Calculated properties

Se3 Te1 Zr2 (#156), on the lattice of Pt2Se3Te by rVV10 -> lowest zone-center optical phonon frequency (negative if imaginary) 65.62 1/cm
Ac1 Cs1 S2 (#194) by DFT-LDA -> static k value 11.6
InGa2AlSb4 (R3m) by PET-MAD-S 1.6 (machine-learned potential) (remark: without LO-TO splitting) -> highest phonon wavenumber at q = 0 (without LO–TO splitting) 317 1/cm
Cd1 Mg2 Te4 Zn1 (#25), +3.38% shear strain between [010] and [100] by GW (G₀W₀@HSE06) -> computed min. direct gap 2.836 eV
Cd3 Mg1 S4 (#215), -1.6% biaxial strain in the (001) plane by PET-OMat-S (machine-learned potential) -> energy relative to the unstrained structure 2.161 meV per atom, average in-plane normal stress (+ tensile, − compressive) -0.851 GPa
Ir1 Sc1 Y1 Zn1 (#216) by r2SCAN meta-GGA -> a-axis lattice constant 6.747 Å, density ρ 8.466 g/cm³, nearest-neighbor distance averaged over all atoms 2.922 Å
Ge3 O6 Sn1 (#146) by rVV10 (remark: without LO-TO splitting) -> highest phonon wavenumber at q = 0 (without LO–TO splitting) 602 1/cm
Ge1 Ru5 (#164), on the lattice of Fe5Ge by WC -> computed electronic band gap 0.00 eV
Ga2AlB2P5 (R3m) by r2SCAN meta-GGA -> harmonic mean of the directional hole effective masses 0.291 m0
orthorhombic MgSiN2 (#33), +1.2% uniaxial strain along [100] by vdW-DF-cx -> computed electronic band gap 4.20 eV; vs expt.: unstrained MgSiN2 (Pna21): band gap 5.6 eV (X-ray emission and absorption)
Ba1 H1 I1 S1 (#186) by PET-OMAD-S (machine-learned potential) -> C44 7.11 GPa, Poisson's ratio νH in the Hill approximation 0.319, longitudinal wave velocity of the polycrystalline aggregate 2.698 km s⁻¹, isotropic aggregate VS 1.392 km s⁻¹, Debye temperature (elastic) 145.4 K
Ba3 S6 Ti2 (#139), +0.5% biaxial strain in the (001) plane by MACE-MPA-0 (machine-learned potential) (remark: without LO-TO splitting) -> highest phonon wavenumber at q = 0 (without LO–TO splitting) 321 1/cm
Ag1 Au2 Ca1 Zn2 (#164) by r2SCAN meta-GGA -> formation enthalpy -0.45 eV atom⁻¹
α-NiS (P63/mmc) by MACE-MPA-0 (machine-learned potential) -> atomic volume 13.5 A^3/atom; vs expt.: volume 13.60 Å³/atom (diffraction)
Ir1 Pt10 Rh1 (#139), at 3 GPa by r2SCAN meta-GGA -> a-axis lattice constant 3.903 Å, c 23.49 Å, density ρ 20.85 g/cm³, nearest-neighbor distance averaged over all atoms 2.736 Å, minimum first-shell distance around Rh 2.712 Å, maximum first-shell Rh–neighbour separation r_max 2.760 Å
Al4 As4 In1 Sb1 (#160) by PET-OMAD-S (machine-learned potential) -> atomic volume 25.1 A^3/atom
Pd1 Rh1 Ti4 (#123), -3% biaxial strain in the (001) plane by PET-OMat-S (machine-learned potential) (remark: without LO-TO splitting) -> highest phonon wavenumber at q = 0 (without LO–TO splitting) 320 1/cm
rutile SnO2 (P42/mnm), +3% biaxial strain in the (100) plane by HSE06 hybrid DFT -> computed electronic band gap 2.56 eV; vs expt.: unstrained SnO2 (tetragonal, P42/mnm): band gap 3.6 eV
C3 Ta3 Ti2 W1 (#156) by PET-OMAD-S (machine-learned potential) -> lowest zone-center optical phonon frequency (negative if imaginary) 45.26 1/cm
In1 Sn1 (#141) by HSE06 hybrid DFT -> computed electronic band gap 0.00 eV; vs expt.: In1 Sn1 (phase not stated): band gap 0 eV (a metal, no gap)
rhombohedral perovskite LaCuO3, -1.2% uniaxial strain along [11-20] by MACE-MPA-0 (machine-learned potential) -> energy relative to the unstrained structure 0.773 meV per atom, axial stress under uniaxial loading (tensile positive) -1.720 GPa
K3 S2 Se2 Ta1 (#42) by MN12-SX -> computed min. direct gap 3.003 eV
La4Pd3O8 (I4/mmm) by DFT (PBEsol) -> density of states N(E) averaged over approximately EF ± 0.4 eV 0.152 states/eV per atom
Be1 Cu2 Sn1 Te4 (#82), -2.4% uniaxial strain along [100] by MACE-MPA-0 (machine-learned potential) -> energy relative to the unstrained structure 1.888 meV per atom, axial stress under uniaxial loading (tensile positive) -0.908 GPa